AuAlS2 [R-3m] was studied in DFT (PBEsol), where its static ε<sub>r</sub> equals 10.6.
the Sr-Ca-Ag-Ga compound SrCaAg<sub>2</sub>Ga<sub>2</sub> [P-3m1] was studied in optPBE-vdW, where its compression modulus equals 43 GPa.
the Cr-Mn-Ni compound CrMn<sub>2</sub>Ni [Fm-3m] (+3.6% biaxial strain in the (001) plane, other dimensions held) was studied in optPBE-vdW (remark: doubtful), where its magnetic moment per atom equals 1.13 μB/atom.
Within AM05, In<sub>2</sub>GaAl<sub>2</sub>Sb<sub>5</sub> (indium gallium aluminum antimonide) [I-4m2] (remark: doubtful: it includes the strain energy of another functional's geometry) is found to have a formation energy from the elements of -0.09 eV per atom.
In<sub>4</sub>Br<sub>3</sub>Cl [Cm] was studied in HSE06 hybrid DFT, where its formation energy from the elements equals -0.78 eV per atom.
Within r2SCAN meta-GGA, the Y-Ag compound YAg<sub>5</sub> [F-43m] (remark: without LO-TO splitting) is found to have a highest optical phonon frequency at Γ of 253 cm⁻¹.
tin triphosphide [Pmm2] (on the lattice of SnAs3) was studied in r2SCAN meta-GGA, where its lowest Γ-point phonon frequency excluding acoustic modes (imaginary reported as negative) equals -303.9 cm⁻¹.
MgY<sub>3</sub>N (magnesium yttrium nitride) [Pm-3m] was studied in WC (remark: doubtful: the average over energy may be far from the value at the Fermi level itself, and can even change the other way), where its DOS near E<sub>F</sub> (about ±0.2 eV) equals 1.048 states/eV per atom.
YSc<sub>5</sub>N<sub>4</sub> (yttrium scandium nitride) [C2/m] was studied in r²SCAN+rVV10, where its DOS near E<sub>F</sub> (about ±0.4 eV) equals 0.354 states/eV per atom and its mixing enthalpy with respect to P-3m1 Sc<sub>3</sub>N<sub>2</sub> and P-3m1 Y<sub>3</sub>N<sub>2</sub> equals 35.77 meV/atom.
CsH<sub>2</sub>SI [Pmma] was studied in mBEEF, where its computed electronic band gap equals 4.17 eV.
the Ta-Ru-Rh compound TaRuRh<sub>2</sub> [P4/mmm] was studied in DFT (PBEsol), where its lowest Γ-point phonon frequency excluding acoustic modes (imaginary reported as negative) equals 135.1 cm⁻¹.
rutile tin dioxide was studied in HSE06 hybrid DFT (remark: without LO-TO splitting), where its highest optical phonon frequency at Γ equals 776 cm⁻¹. In the lab, SnO2 (P42/mnm) shows a highest zone-centre phonon of 779.5 cm⁻¹ (rutile, powder, 80 K, Raman spectroscopy).
Within r2SCAN meta-GGA, Cd6Te5Se [P31m] is found to have a κ<sub>l</sub>,avg (300 K) of 4.284 W/m-K, a phonon thermal conductivity κ<sub>ph</sub> in the plane normal to c at 300 K of 4.171 W/m-K, a κ<sub>ph</sub> ∥ c at 300 K of 4.510 W/m-K and a Tr(κ<sub>L</sub>)/3 at 300 K with zero isotopic mass variance of 4.329 W/m-K.
Within DFT (PBEsol), half-Heusler SnIrNb (remark: doubtful) is found to have an orientationally averaged electronic relative permittivity ε<sub>r</sub>,∞ of 21.99 and a n<sub>avg</sub> (long-wavelength limit, mean over directions) of 4.689.
Within HSE06 hybrid DFT, Cd3ZnO4 [R3m] is found to have a computed lowest direct bandgap of 1.125 eV. In experiments on Cd3ZnO4 (alloy, Fm-3m), the optical gap is 2.8 eV.
ZrPtGe [P-6m2] was studied in r2SCAN meta-GGA, where its mass per unit volume equals 11.52 g/cm3, its average nearest-neighbor distance equals 2.667 Å, its a-axis lattice constant equals 4.360 Å, its c-axis length equals 3.144 Å and its closest interatomic contact involving platinum equals 2.517 Å.
Within PET-OMAD-S (machine-learned potential), AlGa<sub>2</sub>N<sub>2</sub>As [Cm] (on the lattice of Ga2AlN2P) is found to have a lowest Γ-point phonon frequency excluding acoustic modes (imaginary reported as negative) of 111.7 cm⁻¹.
Within DFT (PBEsol), AlInAg<sub>2</sub>Cu<sub>2</sub>Zr<sub>2</sub> [P-4m2] is found to have a c<sub>33</sub> of 150.7 GPa, a c<sub>44</sub> of 63.62 GPa, a polycrystalline Poisson's ratio ν (Hill average) of 0.367, a polycrystalline longitudinal sound velocity of 4.681 km s⁻¹, an aggregate shear-wave velocity V<sub>S</sub> of 2.143 km s⁻¹ and a θ<sub>D</sub> from elastic constants of 280.5 K.
Within AM05, TiRhCu [C2/c] is found to have a DOS near E<sub>F</sub> (about ±0.2 eV) of 0.505 states/eV per atom.
Within DFT (PBEsol), K<sub>2</sub>PtF<sub>4</sub> (potassium platinum fluoride) [P4/mmm] is found to have a V/N of 18.1 Å3/atom.
Within DFT (PBEsol), Cs2Na2TiTe4 [C222] is found to have a computed electronic band gap of 1.24 eV.
TaNb₃AsN₃ [Pmm2, no. 25] was studied in OFR2, where its V/N equals 12.4 Å3/atom.
FrLiS [Cmcm] was studied in DFT (PBEsol), where its aggregate shear-wave velocity V<sub>S</sub> equals 1.106 km s⁻¹ and its θ<sub>D</sub> from elastic constants equals 113.1 K.
Rb4ClBr3 [Pm-3m] was studied in HSE06 hybrid DFT (remark: without LO-TO splitting), where its highest optical phonon frequency at Γ equals 91 cm⁻¹.